ordered Ga0.75Al0.25N (Pm, monoclinic), applied [010]–[001] shear of +4.5% by BLYP => theoretical smallest direct gap 2.414 eV; vs experiment: Ga0.75Al0.25N (alloy, P63mc): band gap = 3.95 eV (film, 106 nm, 300 K, spectroscopic ellipsometry)
barium manganese sulfide BaMnS3 (P63/mmc, hexagonal) by LDA (remark: doubtful: it includes the strain energy of another functional's geometry) => formation energy -1.3 eV per atom
KAlTe2 (I4/mcm) by PBEsol => lowest optical phonon at the zone centre (negative if imaginary) 59.45 cm⁻¹, mean electronic relative permittivity 6.660, long-wavelength refractive index (mean over directions) 2.581
ordered Sn0.5Ge0.5Te (P4/mmm, tetragonal), under biaxial strain of +2% in the (100) plane by PET-OMat-S (machine-learned potential) (remark: without LO-TO splitting) => highest zone-center phonon 72 cm⁻¹
half-Heusler TiNiSi by PET-OMat-S (machine-learned potential) => bulk modulus 139 GPa
V2In4O9 (Pbam) by PBE+U => volume 16 Å³ per atom
lead niobium zirconium oxide Pb2NbZrO6 (P4/mmm, tetragonal) by PBEsol => formation energy -2.3 eV per atom
AgTlTeO3 (Iba2, orthorhombic), applied [100]–[010] shear of +1.12% by r²SCAN => hole mass (harmonic mean over directions) 3.554 m_e
B1 sodium fluoride, applied [001]–[110] shear of +1.5% by PBE0@PBE => theoretical smallest direct gap 8.932 eV; vs experiment: unstrained NaF (NaCl structure, Fm-3m): band gap = 11.6 eV
TiNbO4 (Pca21) by MACE-MPA-0 (machine-learned potential) (remark: without LO-TO splitting) => highest zone-center phonon 564 cm⁻¹
palladium gold antimonide PdAuSb8 (C222, orthorhombic) by PET-OMAD-S (machine-learned potential) (remark: without LO-TO splitting) => highest zone-center phonon 124 cm⁻¹
titanium cobalt silicide Ti3CoSi8 (Pm-3m, cubic) by PBE => theoretical band gap 0.0 eV